Calculated properties

crystal  symmetry  case  functional  average volume per atom [A^3/atom]  experiment
orthorhombic Al2KCsO4  No. 29  -  r²SCAN  16  -
monoclinic Zr3AsS5  No. 12  -  r2SCAN+rVV10  23  -
VO2  C2/m  -  r²SCAN  10  VO2 (P21/c): volume = 9.84 Å³/atom (diffraction)
triclinic MoAgOF5  No. 2  -  rev-vdW-DF2  15  -
hexagonal Al4Ca3SrSi4  No. 187  -  r²SCAN  23  -
rhombohedral Ti4B4CN  No. 166  -  r²SCAN  9  -
rhombohedral TaNi16Mg15Cu3Li3O38  No. 146  -  r2SCAN+U  9  -
MnHg2In4Sn2  P2/m  -  r²SCAN  25  -
tetragonal Pd2Ba2CsSi15  No. 109  NSP calculation  r²SCAN  21  -
monoclinic InRbP  No. 12  -  r2SCAN+rVV10  31  -
rhombohedral FeCa6N5  No. 161  -  r²SCAN  17  -
Si3B2C6  R-3c  -  HSE06  10  -